First-principles data

Crystal; Space group; Case; experiment; Method; Result
copper gallium sulfide (CuGaS₂); Pmn2₁; -; -; r2SCAN+SOC; density of states within about 0.4 eV of the Fermi energy 0.030 states/eV per atom
gallium aluminum arsenide (GaAl₂As₃); C2/m; Pb dopant on an Al site (PbAl), 1/10 substitution; -; GGA-PBEsol; density of states within about 0.4 eV of the Fermi energy 0.431 states/eV per atom
hafnium zirconium tantalum nitride (HfZrTaN₃); I4mm; -; -; GGA-PBEsol; density of states within about 0.4 eV of the Fermi energy 0.334 states/eV per atom
AlIn; P4/mmm; -; -; SCAN; "density of states within about 0.4 eV of the Fermi energy 0.427 states/eV per atom; ħω_p (directional average) 12.04 eV; in-plane Drude plasma frequency 11.79 eV; bare c-axis plasma frequency ω_p,c 12.52 eV; bulk resistivity × MFP, directional mean 5.716 10⁻¹⁶ Ω m²; product of resistivity and electron mean free path in the ab plane 5.922 10⁻¹⁶ Ω m²"
titanium germanide (Ti₅Ge₃); P6₃/mcm; Ta dopant on a Ti site (TaTi) (8-fold site), 1/20 substitution; -; r2SCAN+rVV10; density of states within about 0.4 eV of the Fermi energy 0.658 states/eV per atom
ordered Ge₀.₈Sn₀.₂; Imm2; -; -; GGA-PBEsol; "density of states within about 0.4 eV of the Fermi energy 0.068 states/eV per atom; highest Γ-point phonon frequency of the simulation cell 274.0 cm-1"
L12 FePt3; Pm-3m; -; ordered moment = 3.3 μB (for Fe, neutron diffraction); BLYP; "density of states within about 0.4 eV of the Fermi energy 1.088 states/eV per atom; electron spin polarization in an energy window around E_F -40.76 %; largest atomic spin magnetic moment 3.176 μ_B"
hafnium scandium nitride (HfScN₂); P4/mmm; -; -; DFT-LDA; "density of states within about 0.4 eV of the Fermi energy 0.196 states/eV per atom; highest Γ-point phonon frequency of the simulation cell 535.1 cm-1; ΔH_mix relative to HfN (Fm-3m) and ScN (Fm-3m) -90.78 meV atom⁻¹"
Si₄Ge₃C; P-43m; P dopant on a Ge site (PGe), 1/12 substitution; -; PBE+D3(BJ); density of states within about 0.4 eV of the Fermi energy 0.134 states/eV per atom
bismuth tantalum selenide (BiTaSe₄); P-6m2; Pb dopant on a Bi site (PbBi), -1.5% biaxial strain in the (0001) plane, 1/4 doping; -; PBE+D3(BJ); density of states within about 0.4 eV of the Fermi energy 0.671 states/eV per atom
Co-Pt-Ni compound CoPt₂Ni; Cmmm; Fe dopant on a Co site (FeCo), x_Fe = 25%; -; AM05; "density of states within about 0.4 eV of the Fermi energy 1.247 states/eV per atom; electron spin polarization in an energy window around E_F -43.23 %; net spin magnetic moment per cell 14.47 μ_B; largest atomic spin magnetic moment 2.976 μ_B"
Fe-Co-Ni compound Fe₃Co₂Ni₇; P2/m; -; -; r²SCAN; "density of states within about 0.4 eV of the Fermi energy 0.538 states/eV per atom; electron spin polarization in an energy window around E_F -46.84 %; largest atomic spin magnetic moment 3.101 μ_B"